Calculated properties

V2LaBaO5 (P4/mmm); r2SCAN+D3(BJ)-ATM; volume: 13.2 Å³ per atom
NbCd3 (Pm-3m); r²SCAN; volume: 19.5 Å³ per atom; vs measured: volume 18.72 Å³/atom (diffraction)
Bi4S5Te (C2/m); r2SCAN+SOC; volume: 32.1 Å³ per atom
Cs2KMoBr6 (Fm-3m); r2SCAN+D3(BJ)-ATM; volume: 36.4 Å³ per atom
AlGa2InAs4 (Cm); DFT-LDA; volume: 23.5 Å³ per atom
HgCd4SSe4 (R3m), +1.6% biaxial strain in the (0001) plane; DFT-LDA; volume: 26.7 Å³ per atom
GaBNAs (P3m1); GGA-PBEsol; volume: 12.7 Å³ per atom
Mg3CdTe4 (P-43m), -1.5% uniaxial strain along [111]; r²SCAN; volume: 33.9 Å³ per atom
SiN2 (Pa-3), +1% uniaxial strain along [111]; r2SCAN+D3(BJ); volume: 7.3 Å³ per atom
AlGa2ScO6 (R-3); r²SCAN; volume: 10.2 Å³ per atom
MgTlO6I (P312), at 16 GPa; r2SCAN+rVV10; volume: 10.9 Å³ per atom
Zn2HgSSe2 (Cm); r²SCAN; volume: 23.6 Å³ per atom